{"compound": "ZrPtSi2 (1 0 0) surface", "space_group": "Pmn21", "system": "slab thickness = 8.1 Å", "method": "PET-OMAD-S (machine-learned potential)", "surface energy [J/m2]": 1.40}
{"compound": "PdAuSn6Bi2", "space_group": "P2", "method": "PBEsol", "formation energy [eV/atom]": -0.17}
{"compound": "SiGe", "space_group": "Imm2", "method": "PBE", "lattice constant a [Å]": 3.963, "lattice constant b [Å]": 3.965, "lattice constant c [Å]": 27.95}
{"compound": "HfPtSi2", "space_group": "Pmn21", "method": "PET-OMat-S (machine-learned potential)", "bulk modulus [GPa]": 158}
{"compound": "α-quartz germanium dioxide (0001) surface", "system": "slab thickness = 7.6 Å", "method": "HSE06@PBE", "ionization energy [eV]": 9.63}
{"compound": "orthorhombic iridium monosilicide (0 0 1) surface", "system": "slab thickness = 12.5 Å", "method": "PBE", "work function [eV]": 4.79, "measured": "IrSi (Pnma): work function = 5.08 eV (photoemission in UHV)"}
{"compound": "Cs2SnI6", "space_group": "Fm-3m", "system": "(111) surface, 20.9 Å film", "method": "PBEsol", "ionization energy [eV]": 5.72, "measured": "Cs2SnI6 (Fm-3m): ionisation energy = 5.92 eV (approximate value, X-ray photoelectron spectroscopy)"}
{"compound": "Al", "space_group": "Fm-3m", "system": "(311) surface, 3.6 Å film", "method": "LDA", "remark": "doubtful: it includes the strain energy of another functional's geometry", "surface energy [J/m2]": 1.33, "measured": "Al (fcc, Fm-3m): mean surface energy = 1.169 J/m² (polycrystal, ultrasonic measurement)"}
{"compound": "NiFe", "system": "(001) film, about 9 Å thick ({10-10} on the underlying hexagonal axes)", "method": "r2SCAN", "work function [eV]": 4.47}
{"compound": "HfTiC2", "space_group": "R-3m", "system": "neutral missing carbon atom, 28-atom supercell, referenced to the pure elements", "method": "PET-OMat-S (machine-learned potential)", "formation energy [eV]": 0.66}
{"compound": "PtPdSi2", "space_group": "Pmn21", "system": "antimony atom occupying a silicon lattice site (site 2 of 2), 12.5% Sb substitution", "method": "r2SCAN", "density of states within about 0.4 eV of the Fermi level [states/eV per atom]": 0.288}
{"compound": "InMn2AlGe2", "space_group": "P4mm", "method": "PBE", "formation energy [eV/atom]": -0.06}
{"compound": "rock-salt ZnO", "space_group": "Fm-3m", "system": "(001) surface, 6.4 Å film", "method": "PBEsol+D3(BJ)", "ionization energy [eV]": 4.82, "measured": "ZnO (P63mc): ionisation energy = 7.3 eV (n-type, photoelectric emission)"}
{"compound": "TaMoS3Se", "space_group": "P3m1", "method": "LDA", "remark": "doubtful", "density of states within about 0.4 eV of the Fermi level [states/eV per atom]": 0.349}
{"compound": "CdZnO2", "space_group": "R3m", "method": "SevenNet-0 (machine-learned potential)", "formation energy [eV/atom]": -1.21}
{"compound": "sodium hexafluoroarsenate (0 0 1) surface", "space_group": "Fm-3m", "system": "slab thickness = 4.0 Å", "method": "PBEsol", "electron affinity [eV]": 4.01}